Compound & Symmetry & Case & Method & Remark & Result & expt. \\
\hline
ordered Mg$_{0.5}$Zn$_{0.5}$O & No. 141 & P = 5 GPa & vdW-DF3-opt1 & - & calculated lowest direct bandgap 3.347 eV & Mg0.5Zn0.5O (alloy, P63mc): band gap 4.5 eV (film) \\
gray elemental selenium & - & P = 6 GPa & HSE12 & - & calculated lowest direct bandgap 1.055 eV & Se (P3221) at ambient pressure: smallest direct gap 1.95 eV (at an unstated temperature) \\
InAl2P3 & Imm2 & at 3 GPa & GGA-PBEsol & - & calculated lowest direct bandgap 1.487 eV & - \\
AgCu$_2$SbTe$_4$ & No. 121 & P = 6 GPa & HSE06 & doubtful & calculated lowest direct bandgap 0.506 eV & - \\
KLaIn$_2$I$_6$ & No. 146 & - & r2SCAN+D3(BJ) & - & calculated lowest direct bandgap 2.608 eV & - \\
zinc-blende Si$_{0.5}$Ge$_{0.5}$ & No. 216 & +1.5% [001]/[110] shear strain & LDA+SOC & - & calculated lowest direct bandgap 1.374 eV & - \\
SrAgPO$_4$ & No. 82 & - & HSE06 & - & calculated lowest direct bandgap 4.440 eV & - \\
LaBiO2Te & I4mm & on the lattice of LaYO2Te & HSE06 & - & calculated lowest direct bandgap 2.016 eV & - \\
InSbS3 & Cmc21 & on the lattice of InSbSe3 & HISS & - & calculated lowest direct bandgap 1.877 eV & - \\
In5GaSe3S3 & P3m1 & +0.75% biaxial strain in the (0001) plane & HSE06+D3(BJ) & - & calculated lowest direct bandgap 1.211 eV; strain energy per atom 0.919 meV/atom; mean in-plane stress σ$_∥$ (positive = tensile) 0.747 GPa & - \\
MgBi$_2$O$_6$ & No. 162 & - & HSE06 & - & calculated lowest direct bandgap 2.160 eV & MgBi2O6 (P42/mnm): optical gap 1.61 eV (diffuse reflectance) \\
CaCuN & No. 131 & - & HSE06 & - & calculated lowest direct bandgap 1.492 eV & - \\